We ran HSE06 on LuAl₂N₃ (#44) and found that its theoretical smallest direct gap is 3.291 eV. When lithium hexahydridoplatinate(IV) (#225) (+3.6% biaxial strain parallel to (001), zero out-of-plane strain) is calculated with TPSSh, the theoretical smallest direct gap is 5.405 eV. In the lab, LuVO4 (I41/amd) shows a band gap of 3.8 eV (single crystal). We ran HSE06 on scheelite-type lutetium vanadate (#88) and found that its theoretical smallest direct gap is 4.176 eV. When N2H8AtCl (F-43m) (at 1.5 GPa) is calculated with r2SCAN, the theoretical smallest direct gap is 4.351 eV. We ran r²SCAN0 on CaAl₂As₂ (#166) and found that its theoretical smallest direct gap is 2.477 eV. When Sr₅ZnO₆ (#12) is calculated with PBEsol0, the theoretical smallest direct gap is 4.824 eV. We ran HSE06 on Li₄AgI₅ (#160) and found that its theoretical smallest direct gap is 3.702 eV. When ZrO2 (monoclinic, P21/c) at ambient pressure is measured, the smallest direct gap is 5.3 eV (electron energy loss spectroscopy). We ran HSE06 on monoclinic zirconium(IV) oxide (at 5 gigapascals) and found that its theoretical smallest direct gap is 5.471 eV. We ran r2SCAN on Rb₃WO₃F₃ (#146) and found that its theoretical smallest direct gap is 5.025 eV. In experiments on unstrained CdSe (P63mc), the band gap is 1.7 eV (300 K). We ran TPSS on wurtzite cadmium(II) selenide (+2% biaxial strain parallel to (101̄0), zero out-of-plane strain) and found that its theoretical smallest direct gap is 0.645 eV. When Sr₄SbPBr₂ (#119) (at 1 gigapascals) is calculated with mBEEF, the theoretical smallest direct gap is 1.834 eV. When Al₅N₂P₂As (#44) is calculated with r2SCAN, the theoretical smallest direct gap is 2.081 eV.